compound, space group, system, functional, remark, result, observed
BiNbO4, No. 15, -, LC-ωPBE, -, calculated lowest direct band-gap energy E_dir 8.959 eV; modulus of rigidity (Hill average) 48.19 GPa; Young's modulus (Voigt–Reuss–Hill average) 131.1 GPa; ν_VRH 0.360; polycrystalline longitudinal sound velocity 5.310 km/s; vt (polycrystal) 2.481 km/s, "BiNbO4 (P-1): optical gap = 3.36 eV (at an unstated temperature, by diffuse reflectance, on a polycrystal)"
SrBiBS4, No. 12, "(100) biaxial strain, ε = +1.2%", DD-r²SCANH, -, calculated lowest direct band-gap energy E_dir 3.137 eV, -
SrAsH, No. 160, using the SrPH cell parameters, HSE, -, calculated lowest direct band-gap energy E_dir 2.321 eV, -
RbScS2O8, No. 164, -, PBE0-1/3+SOC, -, calculated lowest direct band-gap energy E_dir 7.968 eV, -
In4Se5S, Pm, -, DD-RSH-CAM, -, calculated lowest direct band-gap energy E_dir 1.910 eV, -
SnGe5Si2, I-4, -, HISS, -, calculated lowest direct band-gap energy E_dir 1.260 eV, -
InAl5PAs5, No. 25, at 4 GPa, N12, -, calculated lowest direct band-gap energy E_dir 1.339 eV, -
Cu2SnTe3, Imm2, -, HSE12s, doubtful, calculated lowest direct band-gap energy E_dir 0.401 eV, -
rock-salt PbS, -, "under uniaxial strain of +3% in the [110] direction, other dimensions fixed", LDA, -, calculated lowest direct band-gap energy E_dir 0.311 eV, "unstrained PbS (rocksalt, Fm-3m): smallest direct gap = 0.41 eV (300 K, direct)"
Li2SiF6, No. 162, -, RS-DDH, -, calculated lowest direct band-gap energy E_dir 14.52 eV, -
Na2HfCl2Br4, No. 12, -, r²SCAN, -, calculated lowest direct band-gap energy E_dir 3.760 eV, -
matlockite PbFCl, -, -, RS-DDH, -, calculated lowest direct band-gap energy E_dir 5.181 eV, "optical gap = 4.59 eV (single crystal, transmission edge)"